Within PBE, VIr5Ag2B2 (space group #127) is found to have an energy of formation of 0.00 eV per atom.
Within revPBE+D3, Mg2SnGeO6 (space group R3) (remark: doubtful: it includes the strain energy of another functional's geometry) is found to have an energy of formation of -2.10 eV per atom.
Within PBE+U, Ba2Sc2CoO6 (space group #69) is found to have an energy of formation of -3.09 eV per atom.
Na2Ba6BiSbO12 (space group #148) was studied in LDA, where its energy of formation equals -2.52 eV per atom.
Within PET-OMat-S (machine-learned potential), WPBr (space group P-6m2) (remark: doubtful: it includes the strain energy of another functional's geometry) is found to have an energy of formation of 0.25 eV per atom.
Within PBE, GeRuSi (space group #216) (remark: doubtful: it includes the strain energy of another functional's geometry) is found to have an energy of formation of -0.08 eV per atom.
Within PBEsol, CaF2 (space group #136) is found to have an energy of formation of -3.89 eV per atom. Experiment gives CaF2 (Fm-3m) a formation enthalpy of -1228 kJ/mol, or -4.2425 eV/atom (298 K).
Within PET-MAD-S 1.6 (machine-learned potential), B1 YS is found to have an energy of formation of -2.31 eV per atom.
Within PET-OMat-S (machine-learned potential), SrNi2Ge2 (space group I4/mmm) is found to have an energy of formation of -0.51 eV per atom.
ordered In0.5Ga0.5Se0.5Te0.5 (space group #187) was studied in PBE+D3(BJ), where its energy of formation equals -0.35 eV per atom.
Within PBE, rock-salt InP (space group #225) is found to have an energy of formation of 0.01 eV per atom. In experiments on InP (F-43m), the formation enthalpy is -88.7 kJ/mol (298 K).
Within MACE-MPA-0 (machine-learned potential), rock-salt PbS (remark: doubtful: it includes the strain energy of another functional's geometry) is found to have an energy of formation of -0.54 eV per atom. In experiments on it, the formation enthalpy is -100 kJ/mol (298 K).
tsumoite (BiTe) was studied in PET-OMat-S (machine-learned potential) (remark: doubtful: it includes the strain energy of another functional's geometry), where its energy of formation equals -0.17 eV per atom. When it is measured, the formation enthalpy is -34 kJ/mol (298 K, EMF of concentration cells).
Within rev-vdW-DF2, Zr3Ta3In4 (space group Amm2) (remark: doubtful: it includes the strain energy of another functional's geometry) is found to have an energy of formation of 0.14 eV per atom.
Within rev-vdW-DF2, NbW3Se8 (space group #25) is found to have an energy of formation of -0.63 eV per atom.
Ti3Al (space group P63/mmc) was studied in PBE, where its energy of formation equals -0.28 eV per atom. Measurements on it find a formation enthalpy of -101.2 kJ/mol (from fcc Al and alpha-Ti).
Cr2VWMn4 (space group #166) was studied in AM05 (remark: doubtful: it includes the strain energy of another functional's geometry), where its energy of formation equals -0.02 eV per atom.
Within r2SCAN, KSrNbTaO6 (space group F-43m) is found to have an energy of formation of -3.07 eV per atom.
Within LDA, GeBi3SbTe7 (space group #156) is found to have an energy of formation of -0.16 eV per atom.
YInF6 (space group P4/mmm) was studied in PBEsol, where its energy of formation equals -3.28 eV per atom.
Within revPBE, K2NbSbO6 (space group #225) (remark: doubtful: it includes the strain energy of another functional's geometry) is found to have an energy of formation of -1.86 eV per atom.
Within PBE, Sc3Fe20B6 (space group #225) is found to have an energy of formation of -0.27 eV per atom.
Within MACE-MPA-0 (machine-learned potential), In2O3 (space group Pbcn) is found to have an energy of formation of -1.70 eV per atom. In experiments on In2O3 (Ia-3), the formation enthalpy is -927.4 kJ/mol (298 K).
Within PBE, MnNiAgCd (space group #99) is found to have an energy of formation of 0.23 eV per atom.